According to r²SCAN, ZnLaCsTe3 [Cmcm, no. 63] has an average volume per atom of 40 Å³/atom. Measurements on ZnLaCsTe3 (Cmcm) find a volume of 37.97 Å³/atom (153 K, diffraction).
According to r2SCAN+rVV10, KDyCdTe3 [Cmcm] has an average volume per atom of 34 Å³/atom.
At the r2SCANh level, chalcopyrite-type NaPN2 shows an average volume per atom of 11 Å³/atom. When it is measured, the volume is 10.78 Å³/atom (diffraction).
At the r²SCAN level, SnS2 [Fdd2, no. 43] shows an average volume per atom of 32 Å³/atom.
According to r2SCANh, GaGeO3 [P-31m, no. 162] has an average volume per atom of 12 Å³/atom.
At the r2SCAN+rVV10 level, Ce3SbAs2 [Immm, no. 71] shows an average volume per atom of 30 Å³/atom.
According to r2SCAN+rVV10, Bi3CuPr5 [P6_3/mcm, no. 193] has an average volume per atom of 30 Å³/atom.
According to r2SCAN+U, CuV2P3O12 [R-3c, no. 167] has an average volume per atom of 12 Å³/atom.
According to PBEsol, Ga7PdPr2 [P-4m2, no. 115] has an average volume per atom of 19 Å³/atom.
According to r2SCAN+rVV10, Ag6CsCl12 [R-3, no. 148] has an average volume per atom of 24 Å³/atom.
At the r2SCAN+rVV10 level, GaHf2C [P6_3/mmc, no. 194] shows an average volume per atom of 16 Å³/atom.
At the r²SCAN level, Cd6Ba2Ge3 [P-62m, no. 189] shows an average volume per atom of 26 Å³/atom.
According to r²SCAN, Er2K2B2SeO10 [P2_1/c, no. 14] has an average volume per atom of 12 Å³/atom.
According to r²SCAN, GaSr3Ge3 [C2/m, no. 12] has an average volume per atom of 27 Å³/atom.
According to r²SCAN, chalcopyrite InLiTe2 [I-42d, no. 122] has an average volume per atom of 34 Å³/atom.
At the r²SCAN level, Nb2CP MAX phase shows an average volume per atom of 14 Å³/atom.
At the r²SCAN level, Be2Ru [P6_3/mmc, no. 194] shows an average volume per atom of 9 Å³/atom.
According to rev-vdW-DF2, SbTe [P-3m1] has an average volume per atom of 32 Å³/atom.
At the vdW-DF3-opt2 level, ZnHo2 [I4/mmm, no. 139] shows an average volume per atom of 24 Å³/atom.
At the r2SCAN+rVV10 level, SnHfSe3 [Pnma, no. 62] shows an average volume per atom of 27 Å³/atom.
According to r2SCAN0, CaSrO2 [P4/mmm, no. 123] has an average volume per atom of 15 Å³/atom.
At the HSE06 level, Bi3MoO7 [C2] shows an average volume per atom of 15 Å³/atom.
At the HSE06 level, MgLiNaCl4 [Imma, no. 74] shows an average volume per atom of 23 Å³/atom.
At the r²SCAN level, Mg4P6N12S [I-43m, no. 217] shows an average volume per atom of 12 Å³/atom. In experiments on it, the volume is 12.37 Å³/atom (diffraction).
According to r²SCAN, Zr3Cu4Ge2 [P-62m] has an average volume per atom of 16 Å³/atom.
At the r²SCAN level, Mg3CuO4 [Pm-3m, no. 221] shows an average volume per atom of 9 Å³/atom.
According to r²SCAN, SmZnPO [R-3m] has an average volume per atom of 17 Å³/atom.
According to r²SCAN, AlB2-type TaB2 has an average volume per atom of 9 Å³/atom. In the lab, TaB2 (P6/mmm) shows a volume of 8.93 Å³/atom (diffraction).
According to HSE06, Sn7GeO16 [Immm] has an average volume per atom of 12 Å³/atom.
At the r2SCAN+rVV10 level, Nb2SrRbO6 [P4/mmm, no. 123] shows an average volume per atom of 13 Å³/atom.
At the r2SCAN+rVV10 level, In2GeSe [I-42d] shows an average volume per atom of 29 Å³/atom.
According to r²SCAN, SrPtIn2 [Cmcm] has an average volume per atom of 25 Å³/atom.